Relaxed structures from a DFT study of Pt on Sb's site in Sb2S3 (Pnma)

They can include metastable forms and reference structures, such as a clean host or a free molecule. Learned potentials proposed many of the starting structures, and made any amorphous part.

A periodic cell (PtS36Sb23, charge +2, atomic moments summing to 0.7 μB), relaxed in r2SCAN+rVV10 with forces of up to 0.14 eV/Å left:
60
Lattice="0 0 -11.2231 0 -11.4668 0 -11.522 0 0" pbc="T T T"
Sb -3.81 -10.285 -11.122
Sb -9.063 -6.42 -10.663
Sb -1.76 -7.111 -10.593
Sb -5.462 -6.873 -10.423
S -5.856 -1.454 -10.191
S -1.98 -1.45 -10.229
S -9.66 -1.417 -10.11
S -1.926 -9.355 -9.587
S -5.678 -9.201 -9.554
Sb -3.924 -2.557 -8.986
Sb -0.069 -2.55 -8.969
Sb -7.731 -2.543 -8.864
S -10.301 -8.593 -8.693
S -3.678 -6.333 -8.688
S -7.476 -6.234 -8.712
S -11.345 -6.822 -8.534
S -3.87 -0.542 -7.435
S -0.075 -0.535 -7.397
S -7.721 -0.529 -7.341
Sb -3.793 -8.38 -7.215
Sb -7.742 -8.319 -7.196
S -5.759 -3.477 -6.611
S -9.643 -3.444 -6.598
Pt -0.026 -8.049 -6.544
S -2.021 -3.475 -6.537
S -5.708 -7.277 -5.974
S -2.057 -7.252 -5.77
S -9.403 -7.134 -5.805
Sb -1.943 -1.139 -5.787
Sb -5.842 -1.202 -5.66
Sb -9.637 -1.201 -5.57
Sb -7.754 -4.573 -4.921
S -11.506 -9.663 -4.841
Sb -3.864 -4.631 -4.841
Sb -0.047 -4.577 -4.826
S -7.682 -10.009 -4.678
S -3.866 -10.119 -4.445
S -7.717 -2.294 -3.911
S -0.025 -2.32 -3.835
S -3.962 -2.403 -3.689
Sb -5.776 -8.875 -3.487
Sb -9.527 -8.78 -3.41
Sb -1.965 -8.829 -3.294
S -5.848 -5.324 -3.121
S -9.62 -5.199 -3.108
S -1.915 -5.248 -3.088
S -9.596 -10.924 -1.999
S -1.794 -10.988 -1.9
S -5.935 -10.867 -1.775
Sb -5.617 -3.255 -1.81
Sb -9.668 -3.199 -1.587
Sb -1.896 -3.195 -1.592
S -11.439 -8.04 -1.064
S -3.754 -8.03 -1.01
S -7.666 -7.869 -0.996
S -3.813 -4.293 -0.356
Sb -0.012 -10.36 -0.263
S -0.003 -4.308 -0.291
Sb -7.731 -10.257 -0.224
S -7.836 -4.38 -0.222

A periodic cell (PtS36Sb23, charge +3), relaxed in r2SCAN+rVV10 with forces of up to 0.11 eV/Å left:
60
Lattice="0 0 -11.2231 0 -11.4668 0 -11.522 0 0" pbc="T T T"
Sb -3.251 -10.355 -11.172
Sb -1.364 -6.992 -10.578
Sb -5.274 -6.952 -10.498
Sb -9.133 -6.867 -10.495
S -6.638 -0.98 -10.461
S -10.424 -1.037 -10.413
S -2.339 -1.552 -10.068
S -9.199 -9.415 -9.81
S -1.202 -9.458 -9.75
S -5.551 -9.296 -9.571
Sb -8.391 -1.959 -9.092
Sb -0.403 -2.446 -8.841
S -11.106 -6.473 -8.737
S -3.423 -6.51 -8.739
S -7.372 -6.342 -8.712
Sb -4.148 -2.578 -8.614
S -4.295 -0.457 -7.324
S -0.312 -0.473 -7.273
S -8.131 -0.318 -7.265
Sb -7.376 -8.362 -7.177
Sb -3.495 -8.443 -7.163
Sb -11.171 -8.446 -7.078
S -2.374 -3.41 -6.947
S -6.188 -3.47 -6.622
S -9.919 -3.488 -6.548
S -5.392 -7.348 -5.96
S -1.586 -7.351 -5.922
S -9.302 -7.232 -5.891
Sb -6.181 -1.229 -5.564
Sb -2.372 -1.198 -5.624
Sb -10.041 -1.205 -5.532
Sb -8.074 -4.495 -5.012
Sb -4.213 -4.627 -4.728
Sb -0.327 -4.608 -4.7
S -7.393 -9.98 -4.49
S -11.153 -10.047 -4.443
S -3.433 -10.209 -4.329
S -4.173 -2.298 -3.892
S -0.454 -2.285 -3.888
S -7.983 -2.352 -3.765
Sb -9.249 -8.785 -3.306
Sb -1.538 -8.956 -3.171
Sb -5.41 -8.922 -3.241
S -9.997 -5.264 -3.097
S -5.999 -5.295 -3.078
S -2.244 -5.253 -3.01
S -5.508 -10.963 -1.787
S -9.252 -10.83 -1.59
Sb -9.934 -3.196 -1.639
Sb -6.072 -3.245 -1.647
S -1.203 -10.936 -1.499
Sb -2.231 -3.241 -1.43
S -7.268 -7.876 -1.166
S -11.124 -8.067 -1.024
S -3.464 -8.094 -0.985
S -8.026 -4.217 -0.33
Sb -7.195 -10.132 -0.151
S -4.157 -4.273 -0.196
S -0.262 -4.285 -0.211
Pt -10.93 -10.178 -0.036

A periodic cell (PtS36Sb23, charge +3), relaxed in HSE06:
60
Lattice="0 0 -11.2231 0 -11.4668 0 -11.522 0 0" pbc="T T T"
Sb -7.598 -10.261 -11.17
Sb -3.933 -10.249 -11.169
Pt -0.011 -9.877 -11.064
Sb -5.762 -6.903 -10.489
Sb -9.644 -6.781 -10.486
Sb -1.893 -6.777 -10.473
S -9.643 -1.418 -10.177
S -5.782 -1.396 -10.191
S -1.91 -1.428 -10.177
S -5.765 -9.342 -9.634
S -9.806 -9.157 -9.628
S -1.719 -9.144 -9.61
Sb -7.714 -2.466 -8.925
Sb -3.836 -2.466 -8.919
Sb -0.011 -2.513 -8.921
S -7.621 -6.5 -8.714
S -3.914 -6.498 -8.711
S 0 -6.206 -8.688
S -0.004 -0.558 -7.361
Sb -11.519 -8.321 -7.345
S -7.685 -0.529 -7.346
S -3.844 -0.529 -7.346
Sb -7.642 -8.395 -7.07
Sb -3.882 -8.407 -7.063
S -1.922 -3.45 -6.615
S -9.586 -3.45 -6.614
S -5.754 -3.428 -6.609
S -1.97 -7.255 -5.953
S -9.533 -7.246 -5.942
S -5.756 -7.315 -5.847
Sb -9.607 -1.214 -5.651
Sb -5.767 -1.213 -5.618
Sb -1.926 -1.215 -5.645
Sb -11.508 -4.523 -4.879
Sb -7.659 -4.535 -4.863
Sb -3.837 -4.533 -4.864
S -0.031 -9.954 -4.777
S -3.776 -10.04 -4.356
S -7.792 -10.054 -4.326
S -11.52 -2.317 -3.869
S -7.67 -2.313 -3.865
S -3.84 -2.311 -3.864
Sb -9.719 -8.731 -3.593
Sb -1.859 -8.724 -3.591
Sb -5.792 -8.869 -3.117
S -9.583 -5.21 -3.145
S -5.747 -5.229 -3.128
S -1.909 -5.216 -3.147
S -10.524 -10.853 -1.732
S -5.761 -10.925 -1.676
S -1.048 -10.846 -1.725
Sb -9.567 -3.268 -1.582
Sb -5.743 -3.266 -1.595
Sb -1.912 -3.275 -1.583
S -7.762 -8.083 -1.025
S -3.771 -8.072 -1.012
S -0.01 -7.833 -0.82
S -11.493 -4.347 -0.326
S -7.645 -4.323 -0.291
S -3.828 -4.326 -0.293

A periodic cell (PtS36Sb23, charge +2, net moment 1 μB), relaxed in HSE06 with forces of up to 0.17 eV/Å left:
60
Lattice="0 0 -11.2231 0 -11.4668 0 -11.522 0 0" pbc="T T T"
Sb -3.408 -10.342 -11.188
Sb -1.566 -6.978 -10.59
S -10.394 -0.863 -10.551
Sb -5.441 -7.001 -10.461
Sb -9.347 -6.858 -10.525
S -2.237 -1.48 -10.166
S -5.906 -1.492 -10.053
S -1.373 -9.398 -9.797
S -9.492 -9.288 -9.798
S -5.659 -9.285 -9.526
Sb -0.17 -2.222 -9.029
Sb -4.028 -2.611 -8.852
S -11.31 -6.407 -8.763
S -3.57 -6.554 -8.737
S -7.526 -6.375 -8.747
Sb -7.736 -2.435 -8.639
S -3.995 -0.598 -7.328
S -0.213 -0.46 -7.267
S -7.963 -0.409 -7.299
Sb -7.533 -8.331 -7.188
Sb -3.651 -8.439 -7.128
Sb -11.337 -8.336 -7.11
S -6.16 -3.325 -6.843
S -2.046 -3.481 -6.592
S -9.79 -3.452 -6.505
S -5.566 -7.362 -5.964
S -1.76 -7.288 -5.929
S -9.435 -7.192 -5.934
Sb -5.999 -1.161 -5.607
Sb -2.175 -1.235 -5.618
Sb -9.88 -1.19 -5.526
Sb -0.219 -4.496 -4.97
Sb -7.969 -4.55 -4.777
Sb -4.022 -4.647 -4.669
S -11.324 -9.985 -4.482
S -7.564 -10.007 -4.491
S -3.622 -10.171 -4.334
S -4.13 -2.326 -3.964
S -7.816 -2.297 -3.834
S -0.192 -2.339 -3.824
Sb -9.423 -8.794 -3.325
Sb -5.585 -8.995 -3.231
Sb -1.711 -8.942 -3.193
S -9.747 -5.196 -3.102
S -2.148 -5.206 -3.103
S -5.907 -5.239 -3.021
S -5.665 -10.997 -1.739
S -9.488 -10.757 -1.661
Sb -9.77 -3.177 -1.637
S -1.384 -10.875 -1.538
Sb -5.922 -3.254 -1.499
Sb -2.102 -3.226 -1.506
S -7.446 -7.914 -1.084
S -3.632 -8.107 -0.982
S -11.31 -7.974 -1.048
S -0.161 -4.286 -0.359
S -7.876 -4.214 -0.272
S -3.969 -4.331 -0.228
Pt -11.124 -10.098 -0.092
Sb -7.409 -10.124 -0.122

A periodic cell (PtS36Sb23, charge +1), relaxed in HSE06:
60
Lattice="0 0 -11.2231 0 -11.4668 0 -11.522 0 0" pbc="T T T"
Sb -3.498 -10.341 -11.209
Sb -1.621 -6.968 -10.565
Sb -9.398 -6.899 -10.56
Sb -5.495 -7.042 -10.485
S -10.423 -0.845 -10.528
S -2.231 -1.497 -10.15
S -5.861 -1.547 -10.041
S -1.408 -9.372 -9.788
S -9.576 -9.253 -9.761
S -5.59 -9.26 -9.457
Sb -0.169 -2.246 -9.022
S -3.558 -6.505 -8.759
S -7.559 -6.377 -8.783
S -11.337 -6.336 -8.79
Sb -3.992 -2.661 -8.845
Sb -7.702 -2.457 -8.628
S -3.989 -0.631 -7.332
S -0.208 -0.47 -7.264
S -7.937 -0.411 -7.311
Sb -3.654 -8.394 -7.156
Sb -11.342 -8.27 -7.154
Sb -7.528 -8.316 -7.233
S -6.153 -3.332 -6.822
S -2.038 -3.482 -6.566
S -9.775 -3.446 -6.499
S -5.584 -7.34 -5.992
S -9.424 -7.171 -5.956
S -1.758 -7.225 -5.933
Sb -2.176 -1.224 -5.603
Sb -5.997 -1.148 -5.614
Sb -9.891 -1.182 -5.524
Sb -0.204 -4.509 -4.935
Sb -7.969 -4.55 -4.768
Sb -3.987 -4.649 -4.684
S -7.578 -10.044 -4.463
S -11.343 -9.947 -4.528
S -3.615 -10.13 -4.414
S -4.13 -2.323 -3.967
S -7.811 -2.295 -3.826
S -0.168 -2.326 -3.82
Sb -9.443 -8.841 -3.28
Sb -5.597 -9.049 -3.196
Sb -1.726 -8.953 -3.225
S -9.747 -5.18 -3.078
S -2.127 -5.182 -3.091
S -5.892 -5.237 -3.025
S -5.583 -11.033 -1.736
S -9.554 -10.776 -1.672
S -1.428 -10.876 -1.551
Sb -9.761 -3.141 -1.625
Sb -5.908 -3.25 -1.515
Sb -2.098 -3.193 -1.491
S -11.338 -7.994 -1.057
S -7.444 -8.085 -1.003
S -3.661 -8.108 -0.994
S -0.156 -4.263 -0.364
S -7.862 -4.199 -0.284
S -3.949 -4.333 -0.246
Pt -11.198 -10.1 -0.088
Sb -7.473 -10.336 -0.023

A periodic cell (PtS36Sb23, net moment 1 μB), relaxed in HSE06:
60
Lattice="0 0 -11.2231 0 -11.4668 0 -11.522 0 0" pbc="T T T"
Sb -9.647 -6.843 -10.658
Sb -1.861 -6.848 -10.648
Sb -5.75 -6.96 -10.444
S -5.791 -1.458 -10.132
S -9.608 -1.42 -10.131
S -1.976 -1.438 -10.125
S -9.836 -9.207 -9.839
S -1.662 -9.202 -9.828
S -5.771 -9.192 -9.463
Sb -7.713 -2.537 -8.908
Sb -3.868 -2.547 -8.9
Sb -0.025 -2.488 -8.895
S -7.725 -6.353 -8.772
S -3.785 -6.378 -8.767
S -11.505 -6.275 -8.838
S -7.697 -0.569 -7.345
S -3.864 -0.575 -7.344
S -0.016 -0.531 -7.341
Sb -7.678 -8.28 -7.233
Sb -3.817 -8.303 -7.211
Sb -11.5 -8.208 -7.218
S -9.618 -3.437 -6.572
S -5.772 -3.443 -6.566
S -1.919 -3.437 -6.579
S -5.742 -7.293 -5.978
S -9.586 -7.159 -5.965
S -1.897 -7.166 -5.978
Sb -9.624 -1.184 -5.624
Sb -5.788 -1.195 -5.614
Sb -1.952 -1.187 -5.623
Sb -7.689 -4.541 -4.836
Sb -3.837 -4.541 -4.834
Sb 0.001 -4.524 -4.833
S -0.009 -9.982 -4.552
S -7.747 -10.076 -4.455
S -3.773 -10.08 -4.47
S -7.688 -2.302 -3.869
S -3.852 -2.297 -3.875
S -0.01 -2.291 -3.848
Sb -9.63 -8.916 -3.279
Sb -1.909 -8.92 -3.287
Sb -5.767 -9.034 -3.212
S -9.597 -5.151 -3.09
S -5.758 -5.186 -3.107
S -1.925 -5.151 -3.09
S -5.737 -10.991 -1.735
S -9.85 -10.791 -1.583
S -1.677 -10.79 -1.574
Sb -9.581 -3.156 -1.587
Sb -5.751 -3.205 -1.574
Sb -1.921 -3.161 -1.578
S -11.513 -7.674 -1.152
S -7.653 -8.062 -1.034
S -3.855 -8.054 -1.013
S -7.67 -4.258 -0.32
S -3.826 -4.264 -0.315
S -11.506 -4.194 -0.309
Pt -11.519 -9.934 -0.134
Sb -7.774 -10.289 -0.014
Sb -3.744 -10.292 -0.013

A periodic cell (PtS36Sb23, charge -1), relaxed in HSE06:
60
Lattice="0 0 -11.2231 0 -11.4668 0 -11.522 0 0" pbc="T T T"
Sb -9.733 -6.93 -10.826
Sb -1.791 -6.931 -10.812
Sb -5.757 -6.921 -10.293
S -5.786 -1.472 -10.098
S -9.583 -1.422 -10.107
S -1.995 -1.439 -10.102
S -9.877 -9.254 -9.901
S -1.639 -9.245 -9.891
S -5.774 -9.188 -9.42
S -11.512 -6.278 -8.911
Sb -7.706 -2.558 -8.88
Sb -3.867 -2.571 -8.877
Sb -0.022 -2.489 -8.907
S -7.666 -6.297 -8.713
S -3.828 -6.331 -8.724
S -0.013 -0.522 -7.354
Sb -11.503 -8.162 -7.272
S -7.703 -0.565 -7.341
S -3.851 -0.576 -7.342
Sb -3.816 -8.259 -7.208
Sb -7.677 -8.231 -7.219
S -9.621 -3.433 -6.561
S -5.768 -3.416 -6.565
S -1.906 -3.434 -6.566
S -9.614 -7.128 -5.969
S -1.878 -7.142 -5.978
S -5.736 -7.328 -5.897
Sb -9.623 -1.167 -5.633
Sb -5.784 -1.176 -5.596
Sb -1.945 -1.17 -5.632
Sb -11.517 -4.512 -4.813
Sb -7.682 -4.522 -4.832
Sb -3.833 -4.519 -4.831
S -3.762 -10.106 -4.458
S -0.011 -10.042 -4.543
S -7.764 -10.092 -4.446
S -7.678 -2.273 -3.881
S -3.854 -2.267 -3.886
S -0.003 -2.279 -3.832
Sb -5.77 -9.078 -3.195
Sb -9.657 -8.997 -3.215
Sb -1.89 -9.011 -3.221
S -5.754 -5.163 -3.101
S -9.566 -5.109 -3.086
S -1.948 -5.104 -3.087
S -5.746 -11.035 -1.727
S -9.85 -10.903 -1.574
S -1.691 -10.908 -1.564
Sb -5.748 -3.187 -1.553
Sb -9.561 -3.103 -1.579
Sb -1.932 -3.101 -1.574
S -11.511 -7.337 -1.327
S -7.685 -8.111 -1.072
S -3.837 -8.105 -1.05
S -7.664 -4.25 -0.319
S -3.823 -4.253 -0.317
S -11.506 -4.074 -0.286
Pt -0.006 -10.123 -0.123
Sb -7.809 -10.311 -0.011
Sb -3.73 -10.313 -0.007

A periodic cell (PtS36Sb23, charge -2, net moment 1 μB), relaxed in HSE06:
60
Lattice="0 0 -11.2231 0 -11.4668 0 -11.522 0 0" pbc="T T T"
Sb -1.76 -6.872 -10.583
Sb -9.526 -6.822 -10.51
Sb -5.621 -6.923 -10.308
S -5.799 -1.469 -10.131
S -2.004 -1.494 -10.104
S -9.633 -1.431 -10.146
S -1.685 -9.235 -9.954
S -5.717 -9.189 -9.431
S -9.495 -8.961 -9.312
Sb -3.895 -2.604 -8.897
Sb -7.741 -2.528 -8.916
Sb -0.043 -2.537 -8.916
S -3.699 -6.357 -8.686
S -0.105 -6.192 -8.745
S -7.391 -6.149 -8.598
Sb -7.68 -8.24 -7.366
S -7.708 -0.571 -7.358
S -3.879 -0.618 -7.352
S -0.019 -0.578 -7.358
Sb -0.044 -8.201 -7.265
Sb -3.782 -8.276 -7.053
S -9.618 -3.471 -6.587
S -5.789 -3.464 -6.567
S -1.929 -3.457 -6.605
S -9.639 -7.203 -6.033
S -5.617 -7.231 -5.834
S -1.869 -7.191 -5.828
Sb -9.619 -1.201 -5.643
Sb -5.748 -1.192 -5.599
Sb -1.942 -1.22 -5.628
Sb -7.718 -4.563 -4.881
Sb -3.902 -4.598 -4.87
Sb -0.041 -4.582 -4.831
S -11.492 -10.139 -4.609
S -7.773 -10.123 -4.571
S -3.986 -10.144 -4.567
S -7.706 -2.335 -3.883
S -3.853 -2.326 -3.902
S -0.037 -2.324 -3.873
Sb -9.632 -9.033 -3.372
Sb -5.782 -9.041 -3.32
Sb -1.82 -9.254 -3.074
S -9.62 -5.158 -3.111
S -5.772 -5.177 -3.12
S -1.94 -5.194 -3.1
S -2.014 -11.29 -1.726
S -5.918 -10.959 -1.706
S -9.85 -10.801 -1.635
Sb -5.754 -3.182 -1.601
Sb -1.934 -3.192 -1.611
Sb -9.583 -3.15 -1.617
S -3.879 -8.141 -1.138
S -7.725 -7.948 -0.919
S -11.261 -7.558 -0.917
Pt -0.392 -9.782 -0.792
S -7.671 -4.242 -0.357
S -3.86 -4.268 -0.337
S -11.505 -4.172 -0.318
Sb -3.892 -10.315 -0.055
Sb -7.908 -10.212 -0.027

A periodic cell (PtS36Sb23, charge -3), relaxed in HSE06 with forces of up to 0.12 eV/Å left:
60
Lattice="0 0 -11.2231 0 -11.4668 0 -11.522 0 0" pbc="T T T"
Sb -3.663 -10.232 -11.208
Sb -1.77 -6.891 -10.573
Sb -9.487 -6.864 -10.458
Sb -5.62 -6.913 -10.261
S -9.63 -1.494 -10.118
S -5.82 -1.51 -10.133
S -2.013 -1.489 -10.117
S -1.667 -9.188 -9.764
S -5.662 -9.162 -9.372
S -9.503 -8.983 -9.27
Sb -7.744 -2.587 -8.89
Sb -3.906 -2.6 -8.89
Sb -0.061 -2.564 -8.918
S -0.071 -6.169 -8.727
S -3.737 -6.271 -8.644
S -7.397 -6.151 -8.546
S -7.713 -0.593 -7.377
S -3.893 -0.613 -7.369
S -0.035 -0.589 -7.372
Sb -11.508 -8.172 -7.267
Sb -7.692 -8.239 -7.292
Sb -3.786 -8.235 -7.087
S -9.632 -3.456 -6.606
S -5.793 -3.457 -6.574
S -1.952 -3.458 -6.61
S -9.616 -7.179 -5.976
S -5.622 -7.23 -5.802
S -1.865 -7.157 -5.849
Sb -9.613 -1.188 -5.657
Sb -1.951 -1.216 -5.632
Sb -5.771 -1.139 -5.59
Sb -7.754 -4.563 -4.903
Sb -3.964 -4.584 -4.912
Sb -0.088 -4.589 -4.832
S -4.077 -10.238 -4.67
S -7.756 -10.171 -4.62
S -0.063 -10.161 -4.642
S -7.732 -2.328 -3.901
S -3.875 -2.326 -3.909
S -0.048 -2.32 -3.887
Sb -5.881 -9.14 -3.419
Sb -1.927 -9.152 -3.221
Sb -9.874 -9.244 -3.063
S -9.633 -5.159 -3.136
S -5.802 -5.172 -3.141
S -1.948 -5.179 -3.108
S -1.966 -11.166 -1.788
S -5.821 -10.975 -1.666
S -9.569 -11.144 -1.559
Sb -9.584 -3.155 -1.63
Sb -5.765 -3.184 -1.614
Sb -1.946 -3.171 -1.628
Pt -0.339 -9.528 -1.161
S -3.817 -8.063 -1.048
S -11.267 -7.362 -0.952
S -7.744 -8.03 -0.911
S -7.676 -4.268 -0.377
S -3.861 -4.274 -0.368
S -0.006 -4.135 -0.319
Sb -7.712 -10.313 -0.04

A periodic cell (PtS36Sb23, charge +2, net moment 1 μB), relaxed in HSE06 with forces of up to 0.11 eV/Å left:
60
Lattice="0 0 -11.2231 0 -11.4668 0 -11.522 0 0" pbc="T T T"
Sb -3.73 -10.258 -11.071
Pt -11.33 -9.96 -10.995
Sb -5.724 -6.963 -10.616
Sb -1.896 -6.915 -10.439
Sb -9.557 -6.898 -10.318
S -5.791 -1.469 -10.192
S -9.601 -1.445 -10.161
S -1.968 -1.443 -10.211
S -1.601 -9.254 -9.581
S -9.656 -9.262 -9.544
S -5.687 -9.133 -9.39
Sb -7.702 -2.53 -8.913
Sb -3.86 -2.519 -8.934
Sb -0.026 -2.478 -8.926
S -3.673 -6.353 -8.754
S -7.775 -6.35 -8.721
S -11.46 -6.291 -8.66
Sb -3.979 -8.41 -7.392
S -7.686 -0.55 -7.366
S -3.864 -0.552 -7.394
S -0.025 -0.527 -7.371
Sb -11.375 -8.327 -7.204
Sb -7.718 -8.324 -7.114
S -9.61 -3.422 -6.625
S -5.755 -3.435 -6.608
S -1.933 -3.441 -6.623
S -5.746 -7.244 -6.079
S -1.868 -7.202 -6.083
S -9.552 -7.21 -5.857
Sb -9.614 -1.193 -5.651
Sb -1.946 -1.199 -5.653
Sb -5.782 -1.195 -5.644
Sb -11.513 -4.502 -4.877
Sb -7.7 -4.531 -4.86
Sb -3.853 -4.516 -4.887
S -3.882 -10.086 -4.56
S -0.069 -9.98 -4.562
S -7.806 -10.009 -4.36
Sb -2.031 -8.539 -4
S -7.683 -2.289 -3.898
S -3.856 -2.304 -3.882
S -0.014 -2.277 -3.887
Sb -5.797 -8.994 -3.182
Sb -9.742 -8.894 -3.179
S -5.772 -5.231 -3.153
S -1.907 -5.203 -3.159
S -9.602 -5.173 -3.142
S -5.692 -10.966 -1.692
Sb -5.753 -3.286 -1.595
Sb -1.905 -3.266 -1.583
Sb -9.592 -3.223 -1.58
S -0.734 -8.487 -1.509
S -9.772 -10.765 -1.4
S -1.458 -10.44 -1.368
S -7.566 -8.079 -0.919
S -3.854 -8.012 -0.871
S -3.817 -4.357 -0.329
S -11.498 -4.306 -0.332
S -7.685 -4.332 -0.321
Sb -7.638 -10.374 -0.003

A periodic cell (PtS36Sb23, charge +3), relaxed in HSE06:
60
Lattice="0 0 -11.2231 0 -11.4668 0 -11.522 0 0" pbc="T T T"
Sb -3.226 -10.335 -11.181
Sb -1.348 -7.02 -10.565
Sb -5.264 -6.99 -10.487
Sb -9.122 -6.897 -10.474
S -6.682 -0.944 -10.478
S -10.428 -1.023 -10.409
S -2.317 -1.557 -10.046
S -1.19 -9.459 -9.767
S -9.201 -9.411 -9.816
S -5.571 -9.301 -9.594
Sb -8.406 -1.914 -9.098
Sb -0.374 -2.415 -8.852
S -3.418 -6.572 -8.746
S -11.104 -6.508 -8.738
S -7.369 -6.384 -8.715
Sb -4.105 -2.563 -8.593
S -4.293 -0.476 -7.303
S -0.295 -0.498 -7.263
Sb -7.385 -8.365 -7.165
S -8.14 -0.336 -7.246
Sb -3.506 -8.453 -7.14
Sb -11.18 -8.441 -7.078
S -2.38 -3.371 -6.933
S -6.187 -3.459 -6.62
S -9.905 -3.484 -6.537
S -5.404 -7.369 -5.96
S -1.599 -7.372 -5.929
S -9.31 -7.257 -5.898
Sb -6.184 -1.253 -5.569
Sb -2.356 -1.203 -5.616
Sb -10.032 -1.229 -5.543
Sb -8.057 -4.474 -5.021
Sb -4.22 -4.603 -4.73
Sb -0.33 -4.606 -4.713
S -7.393 -9.969 -4.476
S -11.169 -10.037 -4.43
S -3.445 -10.166 -4.302
S -4.169 -2.29 -3.917
S -0.458 -2.311 -3.912
S -7.986 -2.362 -3.784
Sb -9.258 -8.815 -3.3
Sb -5.42 -8.927 -3.225
Sb -1.537 -8.95 -3.166
S -5.991 -5.264 -3.098
S -10.007 -5.232 -3.135
S -2.253 -5.225 -3.037
S -5.524 -10.933 -1.757
Sb -6.063 -3.256 -1.652
Sb -9.929 -3.214 -1.65
S -9.248 -10.816 -1.561
S -1.198 -10.904 -1.486
Sb -2.236 -3.256 -1.456
S -7.285 -7.883 -1.132
S -11.122 -8.077 -1.001
S -3.459 -8.1 -0.968
S -8.023 -4.203 -0.356
S -0.265 -4.275 -0.253
S -4.16 -4.262 -0.227
Sb -7.205 -10.12 -0.143
Pt -10.927 -10.167 -0.031

A periodic cell (PtS36Sb23, charge +3), relaxed in DD-RSH-CAM:
60
Lattice="0 0 -11.2231 0 -11.4668 0 -11.522 0 0" pbc="T T T"
Sb -7.6 -10.263 -11.17
Sb -3.93 -10.249 -11.17
Pt -0.01 -9.877 -11.066
Sb -5.762 -6.904 -10.492
Sb -9.641 -6.781 -10.486
Sb -1.895 -6.778 -10.472
S -9.643 -1.418 -10.181
S -5.784 -1.395 -10.196
S -1.913 -1.428 -10.181
S -5.765 -9.344 -9.629
S -9.804 -9.159 -9.627
S -1.72 -9.146 -9.609
Sb -7.715 -2.469 -8.926
Sb -3.838 -2.47 -8.92
Sb -0.012 -2.516 -8.923
S -7.621 -6.497 -8.712
S -3.915 -6.494 -8.709
S -0.001 -6.203 -8.686
S -0.004 -0.557 -7.363
Sb -11.519 -8.323 -7.344
S -7.685 -0.527 -7.348
S -3.845 -0.528 -7.348
Sb -7.643 -8.397 -7.066
Sb -3.881 -8.408 -7.059
S -9.585 -3.451 -6.615
S -1.922 -3.452 -6.616
S -5.753 -3.43 -6.61
S -1.969 -7.251 -5.95
S -9.533 -7.241 -5.939
S -5.756 -7.312 -5.843
Sb -9.607 -1.211 -5.65
Sb -5.767 -1.211 -5.617
Sb -1.927 -1.212 -5.643
Sb -11.507 -4.525 -4.88
Sb -7.659 -4.538 -4.864
Sb -3.837 -4.536 -4.865
S -0.032 -9.956 -4.781
S -3.777 -10.045 -4.361
S -7.791 -10.058 -4.33
S -11.52 -2.315 -3.869
S -7.67 -2.311 -3.866
S -3.84 -2.309 -3.864
Sb -9.72 -8.733 -3.591
Sb -1.859 -8.725 -3.588
Sb -5.792 -8.869 -3.119
S -9.582 -5.21 -3.144
S -5.746 -5.23 -3.127
S -1.908 -5.216 -3.146
S -10.526 -10.858 -1.733
S -5.761 -10.929 -1.678
S -1.047 -10.851 -1.725
Sb -9.566 -3.263 -1.58
Sb -5.742 -3.262 -1.595
Sb -1.911 -3.27 -1.582
S -7.76 -8.079 -1.027
S -3.773 -8.068 -1.014
S -0.01 -7.834 -0.816
S -11.491 -4.347 -0.325
S -7.643 -4.322 -0.287
S -3.827 -4.324 -0.289

A periodic cell (PtS36Sb23, charge +2, net moment 1 μB), relaxed in DD-RSH-CAM with forces of up to 0.19 eV/Å left:
60
Lattice="0 0 -11.2231 0 -11.4668 0 -11.522 0 0" pbc="T T T"
Sb -3.401 -10.345 -11.189
Sb -1.564 -6.989 -10.582
S -10.389 -0.867 -10.551
Sb -5.442 -6.999 -10.461
Sb -9.349 -6.869 -10.529
S -2.244 -1.483 -10.173
S -5.926 -1.482 -10.063
S -1.369 -9.405 -9.794
S -9.487 -9.309 -9.802
S -5.649 -9.292 -9.522
Sb -0.177 -2.221 -9.032
Sb -4.037 -2.605 -8.857
S -11.302 -6.407 -8.763
S -7.52 -6.374 -8.751
S -3.562 -6.543 -8.737
Sb -7.739 -2.439 -8.632
S -4.005 -0.591 -7.332
S -0.22 -0.465 -7.262
S -7.968 -0.4 -7.302
Sb -7.527 -8.333 -7.192
Sb -3.651 -8.436 -7.133
Sb -11.331 -8.339 -7.113
S -6.164 -3.327 -6.848
S -2.056 -3.477 -6.598
S -9.802 -3.454 -6.514
S -5.563 -7.353 -5.96
S -1.752 -7.279 -5.928
S -9.428 -7.184 -5.931
Sb -6.01 -1.159 -5.613
Sb -2.182 -1.229 -5.615
Sb -9.878 -1.193 -5.526
Sb -0.221 -4.5 -4.956
Sb -7.977 -4.543 -4.779
Sb -4.017 -4.64 -4.678
S -11.315 -9.993 -4.477
S -7.558 -10.009 -4.487
S -3.614 -10.171 -4.335
S -4.141 -2.318 -3.964
S -7.823 -2.289 -3.831
S -0.195 -2.332 -3.823
Sb -9.417 -8.795 -3.32
Sb -5.58 -8.987 -3.232
Sb -1.701 -8.938 -3.191
S -9.756 -5.192 -3.101
S -2.15 -5.206 -3.1
S -5.915 -5.237 -3.025
S -5.658 -10.995 -1.735
S -9.481 -10.767 -1.646
Sb -9.772 -3.166 -1.631
S -1.379 -10.883 -1.548
Sb -5.927 -3.25 -1.503
Sb -2.106 -3.218 -1.506
S -7.432 -7.919 -1.086
S -3.632 -8.105 -0.987
S -11.3 -7.99 -1.044
S -0.163 -4.282 -0.354
S -7.879 -4.22 -0.269
S -3.972 -4.33 -0.231
Pt -11.128 -10.118 -0.087
Sb -7.4 -10.132 -0.117
